MgZr4Se8 (space group C2/m), Te substituting for Se (site 1 of 3), 1 in 16 by vdW-DF-C09 (remark: doubtful: it includes the strain energy of another functional's geometry) → substitution energy 0.92 eV
Sn₆CGe₅ (space group P1), P(Ge) (site 5 of 5), 1 in 10 by r²SCAN → substitution energy 0.03 eV
ZrMoO₄ (space group Cmmm), (100)-oriented surface, 6.7 Å film by PBEsol+SOC → density of states N(E) averaged over approximately E_F ± 0.2 eV 0.376 states/eV per atom, largest single-site spin moment (m_max) 1.639 μB, largest magnitude of the atomic orbital moment μ_L 0.064 μB
HfTiSe3Te (space group Pm), sheet, 1 layer by r²SCAN (remark: doubtful) → electron work function 5.12 eV
SrCuGe₃ (space group Fmm2) by DFT-LDA → V/N 18.9 Å3/atom
GaSe (space group C2/m) by rev-vdW-DF2 → calculated electronic band gap 1.02 eV [measured: GaSe (phase not stated): band gap 2.05 eV (298 K)]
Hf6NiSe2 (space group P-62m) by GGA-PBEsol → C33 214.8 GPa, C44 82.18 GPa, ν_H 0.286, longitudinal wave velocity of the polycrystalline aggregate 4.261 km/s, transverse sound velocity v_t of the polycrystalline aggregate 2.331 km/s, θ_D^el 294.0 K
In₂Ga₃Al₃As₈ (space group R3m) by MACE-MPA-0 (machine-learned potential) → ΔE_f -0.35 eV per atom
TaPtSe₃Te (space group Cm), two-dimensional (2D) nanosheet, 3 layers by HSE06+D3(BJ) → calculated electronic band gap 0.00 eV
Pt₂NiCu₅ (space group Pbam), neutral Cu(Ni), 32-atom cell by r²SCAN → density of states N(E) averaged over approximately E_F ± 0.4 eV 0.636 states/eV per atom
Sr2Pt3ZnGe4 (space group C222), Sn substituting for Ge (site 3 of 3), 1 in 12 by optB88-vdW → density of states N(E) averaged over approximately E_F ± 0.4 eV 0.419 states/eV per atom
tetrataenite (NiFe) by DFT-LDA → net magnetic moment μ 1.63 μB per atom [measured: Fe0.5Ni0.5 (alloy, Fm-3m): saturation moment per atom 1.69 μB (experimental value quoted from Swartzendruber et al.)]
TaCoNi (space group I4mm) by MVS → net magnetic moment μ 0.18 μB per atom
Hf₂IrAl₃ (space group P6₃/mmc), Pd(Ir), 1 in 6 by GGA-PBEsol → substitution energy 0.39 eV
FrAuCl₃ (space group I4/mmm), S(Cl) (site 1 of 2), 1 in 24 by GGA-PBEsol → substitution energy 2.29 eV
BaMg₂Ag₂Ga₂ (space group R3̄m) by PET-OMat-S (machine-learned potential) → lowest optical phonon frequency at Γ (imaginary shown as negative) 63.69 1/cm